Task: estimate the revPBE+D3 result for Cd3S2Se (Imm2).
Answer: volume 26.3 Å³ per atom

Task: estimate the PBEsol result for YGaAl2N4 (P-42m).
Answer: volume 12.4 Å³ per atom

Q: What does LDA give for TaSiC2 (Pmm2)?
A: The volume is 11.2 Å³ per atom.

Q: What does BLYP give for ordered Hf0.5Ti0.5O2 (P-4m2)?
A: The volume is 11.2 Å³ per atom.

Task: estimate the r2SCAN+rVV10 result for ruthenium.
Answer: volume 13.4 Å³ per atom
In experiments on it, the volume is 13.55 Å³/atom (diffraction).

Task: estimate the SevenNet-l3i5 (machine-learned potential) result for hexagonal diamond tin.
Answer: volume 36.6 Å³ per atom
Experiment gives Sn (I41/amd) a volume of 27.06 Å³/atom (298 K, diffraction).

Q: What does PBE+U give for Ba4SrMn5O15 (P4/mmm)?
A: The volume is 12.6 Å³ per atom.

Q: What does PET-OMat-S (machine-learned potential) give for ordered Ga0.125Al0.875N (P4/mmm)?
A: The volume is 8.6 Å³ per atom.

Task: estimate the MACE-MPA-0 (machine-learned potential) result for WMn (R-3m) (remark: not the ground state).
Answer: volume 14.4 Å³ per atom

Task: estimate the PBEsol result for ordered AlAs0.5Sb0.5 (F-43m).
Answer: volume 26.0 Å³ per atom

Q: What does r²SCAN give for Ba2TaRuO6 (P4/mmm) (-2% uniaxial strain parallel to [100])?
A: The volume is 13.3 Å³ per atom.

Q: What does rev-vdW-DF2 give for ordered Hg0.5Zn0.5Te (R3m)?
A: The volume is 33.2 Å³ per atom.

Task: estimate the MACE-MPA-0 (machine-learned potential) result for LaScRu2O6 (R3).
Answer: volume 12.4 Å³ per atom

Task: estimate the PBE result for ordered Cs0.5Rb0.5I4 (Pc) ((001) biaxial strain, ε = -2%).
Answer: volume 50.8 Å³ per atom

Q: What does PBE give for spinel Lu2CdSe4?
A: The volume is 28.5 Å³ per atom.

Task: estimate the r²SCAN result for NaSr2SiI (P4mm) (+2% uniaxial strain parallel to [001]).
Answer: volume 44.3 Å³ per atom

Task: estimate the PET-MAD-S 1.6 (machine-learned potential) result for M'-yttrium tantalate ((100) biaxial strain, ε = +2%).
Answer: volume 12.6 Å³ per atom
Experimentally, unstrained YTaO4 (P2/c) has a volume of 12.21 Å³/atom (diffraction).

Q: What does PBEsol give for CSi2 (P3m1)?
A: The volume is 12.7 Å³ per atom.

Q: What does MACE-MPA-0 (machine-learned potential) give for VNbO4 (I-4m2) ((001) biaxial strain, ε = +1%)?
A: The volume is 13.0 Å³ per atom.

Task: estimate the PBEsol result for Ge5SiN8 (R-3m) (-2.4% uniaxial strain along [1-100]).
Answer: volume 9.5 Å³ per atom

Task: estimate the SevenNet-l3i5 (machine-learned potential) result for ZnCdSn2O6 (Cm) (-1.5% uniaxial strain parallel to [001]).
Answer: volume 13.8 Å³ per atom

Task: estimate the r²SCAN result for MgSiN2 (R3m).
Answer: volume 10.8 Å³ per atom

Q: What does PET-OMat-S (machine-learned potential) give for Nb2RuCu (P4/mmm) (-3% uniaxial strain parallel to [001])?
A: The volume is 15.7 Å³ per atom.

Task: estimate the PET-OMat-S (machine-learned potential) result for MgCdZn2O4 (Cm) (+3% uniaxial strain parallel to [010]).
Answer: volume 13.5 Å³ per atom

Task: estimate the PET-MAD-S 1.6 (machine-learned potential) result for Cr3B4 (Immm) ((001) biaxial strain, ε = -1%).
Answer: volume 7.7 Å³ per atom
In the lab, unstrained Cr3B4 (Immm) shows a volume of 8.20 Å³/atom (diffraction).

Task: estimate the SevenNet-l3i5 (machine-learned potential) result for KLiWCl6 (F-43m).
Answer: volume 26.3 Å³ per atom

Q: What does r²SCAN give for Hf3GeO8 (Pm-3m)?
A: The volume is 10.3 Å³ per atom.

Task: estimate the PBEsol result for BaVS3 (P63/mmc).
Answer: volume 20.9 Å³ per atom
In the lab, it shows a volume of 21.97 Å³/atom (diffraction).

Task: estimate the PBEsol result for nickel disilicide (Fm-3m) ((110) biaxial strain, ε = -1.6%).
Answer: volume 12.9 Å³ per atom
Experiment gives unstrained NiSi2 (Fm-3m) a volume of 13.17 Å³/atom (diffraction).

Task: estimate the PBE result for Ta6CAsN4 (Pm) (+1% uniaxial strain parallel to [100]).
Answer: volume 13.0 Å³ per atom

Q: What does PBEsol give for YAgOSe (R3m)?
A: The volume is 18.1 Å³ per atom.

Q: What does PBEsol give for SrIn2Si2 (P4mm)?
A: The volume is 29.0 Å³ per atom.